When Fe2CoPdB4 [Pm] is calculated with DFT (PBEsol), the density ρ is 8.052 g/cc, the ⟨d_NN⟩ is 1.953 Å, the unit-cell edge length a is 4.039 Å, the b is 3.033 Å, the c lattice constant is 5.398 Å and the conventional-cell β is 92.47 degrees.
We ran PBE+D3(BJ) on GeC7 [P-6m2] and found that its density ρ is 2.991 g/cc, its ⟨d_NN⟩ is 1.573 Å, its unit-cell edge length a is 2.724 Å, its c lattice constant is 13.54 Å and its ⟨d⟩ from the Ge site to its 3 NNs is 1.573 Å.
We ran DFT (PBE) on AuReO4 [I41/a] and found that its density ρ is 7.925 g/cc, its ⟨d_NN⟩ is 1.860 Å and its c lattice constant is 10.84 Å.
We ran PBE+D3(BJ) on ZrS2 [P21/c] and found that its density ρ is 4.360 g/cc, its ⟨d_NN⟩ is 2.538 Å, its unit-cell edge length a is 6.012 Å, its b is 6.402 Å, its c lattice constant is 6.220 Å and its conventional-cell β is 98.70 degrees. In the lab, ZrS2 (C6 (CdI2 type), P-3m1) shows a density of 3.87 g/cm³ (298 K).
We ran DFT-LDA on Ba3Pb2 [P43212] and found that its density ρ is 7.230 g/cc, its ⟨d_NN⟩ is 3.321 Å, its unit-cell edge length a is 6.538 Å, its c lattice constant is 17.76 Å and its mean first-shell distance ⟨R⟩ for the Pb site is 3.057 Å.
When CsAlO2 [Fd-3m] is calculated with DFT (PBE), the density ρ is 4.603 g/cc, the ⟨d_NN⟩ is 2.185 Å, the unit-cell edge length a is 8.212 Å and the ⟨d⟩ from the Cs site to its 20 NNs is 3.465 Å. Experiment gives it a = 8.098 Å (diffraction).
When InSc2N3 [P-3m1] is calculated with DFT (PBEsol), the density ρ is 5.860 g/cc, the ⟨d_NN⟩ is 2.250 Å, the unit-cell edge length a is 3.222 Å, the c lattice constant is 7.779 Å and the ⟨d⟩ from the In site to its 6 NNs is 2.310 Å.
We ran DFT (PBE) on PdS [P63mc] and found that its density ρ is 5.883 g/cc, its ⟨d_NN⟩ is 2.347 Å, its unit-cell edge length a is 3.622 Å, its c lattice constant is 6.881 Å and its minimum distance from Pd to any other atom is 2.347 Å. Experiment gives PdS (tetragonal, P42/m) a density of 6.6 g/cm³ (298.15 K).
When Sc2ZrGeO7 [Cmc21] is calculated with DFT (PBE), the density ρ is 4.520 g/cc, the ⟨d_NN⟩ is 1.955 Å, the unit-cell edge length a is 3.527 Å, the b is 28.93 Å, the c lattice constant is 5.268 Å and the ⟨d⟩ from the Zr site to its 5 NNs is 2.077 Å.
When HfZrSiGe [Pm] is calculated with DFT (PBEsol), the density ρ is 8.803 g/cc, the ⟨d_NN⟩ is 2.602 Å, the unit-cell edge length a is 5.293 Å, the b is 3.771 Å, the c lattice constant is 7.474 Å and the conventional-cell β is 110.5 degrees.
We ran DFT (PBEsol) on AgInO [P4/mmm] (at p = 2.5 GPa) and found that its density ρ is 8.048 g/cc and its ⟨d_NN⟩ is 2.273 Å.
We ran PBE+D3(BJ) on MgHgCl4 [P-4m2] (at p = 4 GPa) and found that its density ρ is 4.608 g/cc, its ⟨d_NN⟩ is 2.446 Å, its min. Mg–1NN distance is 2.385 Å, its distance from magnesium to the furthest atom in its first coordination sphere is 2.385 Å and its change in cell volume is -18.65 %.